crystal & symmetry & system & theory & remark & result & measured \\
\hline
Ru2GeSi & P21, #4 & ε_[010] = +0.75%, uniaxial & DFT (PBE) & - & lattice constant a 4.795 Å; lattice constant b 4.853 Å; lattice constant c 4.811 Å; density 8.987 g/cm³; mean distance to the nearest neighbour 2.426 Å; shortest distance from Ru to its first shell of neighbours 2.411 Å & - \\
Lu2RhCoC2 & Pmmm, #47 & biaxially strained by -0.75% in the (100) plane & DFT (PBE) & - & density of states within about 0.2 eV of the Fermi level 0.529 states/eV per atom & - \\
W5Mo2 & Fmmm, #69 & ε_[010] = +3.6%, uniaxial & MACE-MPA-0 (machine-learned potential) & - & volume 16.1 Å³/atom & - \\
WMoS3Se & P3m1, #156 & biaxially strained by +2.4% in the (0001) plane & DFT (PBEsol) & - & hole mass (harmonic mean over directions) 0.667 m_e & - \\
MgZnSi2As4 & I-4, #82 & uniaxial [110] strain of -3.6%, laterally clamped & DFT (r2SCAN) & - & electron effective mass 0.29 m_e & - \\
Sr2IrNiO6 & I4/m & at 4 GPa & MACE-MPA-0 (machine-learned potential) & - & volume 12.3 Å³/atom & - \\
zincblende InSb & - & - & PBEsol+D3 & - & volume 34.5 Å³/atom & volume = 34.12 Å³/atom (diffraction) \\
Sr2LaRuO6 & R-3, #148 & - & LDA (VWN) & - & largest spin moment on one atom 1.751 μB & - \\
C15 ZrMo2 & Fd-3m & - & PET-OMat-S (machine-learned potential) & - & lowest optical phonon at the zone centre (negative if imaginary) 164.2 cm⁻¹ & - \\
LaYO3 & P3m1 & - & DFT (PBEsol) & - & formation energy -3.53 eV/atom & - \\
CoCdSb2S2 & Pm, #6 & - & DFT (LDA) & - & density of states within about 0.2 eV of the Fermi level 0.257 states/eV per atom & - \\
InGa3Sb4 & R3m, #160 & - & PET-OMat-S (machine-learned potential) & - & shear modulus (Hill average) 23.26 GPa; Young's modulus (Hill average) 58.39 GPa; elastic constant C11 73.30 GPa; elastic constant C12 24.47 GPa; elastic constant C13 19.77 GPa; elastic constant C33 83.43 GPa & - \\
PbGe2SnTe5 & P3m1, #156 & - & MS2 & doubtful & density of states within about 0.2 eV of the Fermi level 0.454 states/eV per atom & - \\
WMoS4 & R3m, #160 & ε_[1-100] = +1.5%, uniaxial & MACE-MPA-0+D3(BJ) (machine-learned potential) & - & volume 17.8 Å³/atom & - \\
Ba4TeSe3 & Pm-3m, #221 & - & DFT (PBEsol) & - & shear modulus (Hill average) 21.45 GPa; Young's modulus (Hill average) 53.99 GPa; elastic constant C11 88.60 GPa; elastic constant C12 11.58 GPa; elastic constant C44 14.19 GPa & - \\
Mo3Mn3Pt2 & P-6m2 & +1.6% uniaxial strain along [1-100] & DFT (PBEsol) & - & density of states within about 0.2 eV of the Fermi level 0.971 states/eV per atom; energy relative to the unstrained cell 3.103 meV/atom; uniaxial stress, positive in tension 4.518 GPa & - \\
CdCl2 & - & sheet & DFT (PBEsol) & - & lowest optical phonon at the zone centre (negative if imaginary) 124.9 cm⁻¹ & - \\
Cd4SeS3 & P-43m & - & SCAN & - & hole mass (harmonic mean over directions) 0.302 m_e & - \\
CsCl-type AgMg & - & - & DFT (PBE) & - & elastic constant C44 49.05 GPa; Poisson's ratio (Hill average) 0.306; longitudinal speed of sound in a polycrystal 4.160 km/s; transverse speed of sound in a polycrystal 2.200 km/s; elastic Debye temperature 276.8 K & C44 = 47.55 GPa (single crystal, 300 K, ultrasonic pulse-echo) \\
HfMn6Ga6 & P6/mmm & - & DFT (r2SCAN) & - & density of states within about 0.4 eV of the Fermi level 0.704 states/eV per atom; spin polarisation near the Fermi level -22.00 %; largest spin moment on one atom 2.579 μB & - \\
TlInS2-II & - & - & DFT (PBEsol) & - & volume 23.4 Å³/atom & volume = 23.39 Å³/atom (diffraction) \\
GeSiCSn & Cm & +1.5% uniaxial strain along [001] & DFT (PBE) & - & lattice constant a 13.54 Å; lattice constant b 3.146 Å; lattice constant c 7.346 Å; density 5.056 g/cm³; mean distance to the nearest neighbour 2.108 Å; shortest distance from Si to its first shell of neighbours 1.811 Å & - \\
K2Zn6O7 & P42/mnm, #136 & +1.5% biaxial (100) strain at constant perpendicular cell length & DFT (r2SCAN) & - & energy relative to the unstrained cell 1.640 meV/atom; mean in-plane stress, positive in tension 2.765 GPa & - \\
HgSO4 & Pmn21, #31 & - & PW91 & - & electron effective mass 0.37 m_e & - \\
Al4As3Sb & Pmm2, #25 & - & GFN1-xTB (tight binding) & - & volume 22.5 Å³/atom & - \\
L12 FeNi3 & - & - & DFT (PBEsol) & without LO-TO splitting & highest zone-center phonon 286 cm-1 & - \\
AlN & P-6m2, #187 & - & DFT (LDA) & - & volume 8.7 Å³/atom & AlN (P63mc): volume = 10.43 Å³/atom (diffraction) \\
HfTa2Nb2N5 & I4mm, #107 & biaxially strained by -1.6% in the (001) plane & DFT (PBEsol) & - & lattice constant a 3.047 Å; lattice constant c 22.48 Å; density 12.67 g/cm³; mean distance to the nearest neighbour 2.164 Å; shortest distance from Nb to its first shell of neighbours 2.163 Å; longest distance from Nb to its first shell of neighbours 2.408 Å & - \\
D022 NbAl3 & - & shear strain of +0.75% between the [110] and [001] directions & DFT (PBEsol) & - & density of states within about 0.2 eV of the Fermi level 0.133 states/eV per atom; energy relative to the unstrained cell 0.300 meV/atom; shear stress 0.821 GPa & - \\
Sb2Se2Te & R3m, #160 & biaxially strained by -1% in the (0001) plane & PBE+D3(BJ) & without LO-TO splitting & highest zone-center phonon 195 cm-1 & - \\
RuIrGeSi & P4mm & - & DFT (PBEsol) & - & lowest optical phonon at the zone centre (negative if imaginary) 52.23 cm⁻¹ & - \\
wurtzite GaAs & P63mc, #186 & ε_[11-20] = +3.6%, uniaxial & DFT (PBEsol) & - & energy relative to the unstrained cell 9.680 meV/atom; uniaxial stress, positive in tension 3.707 GPa & - \\